Simulation summary

formula & space group & theory & result & measured \\
\hline
TaNi3 & Pm-3n & DFT (PBEsol) & cell volume per atom 12.1 Å³/atom & TaNi3 (Pmmn): volume 12.22 Å³/atom (diffraction) \\
Na2SrOsO6 & Fm-3m & DFT (r2SCAN) & average electron effective mass 0.80 mₑ & - \\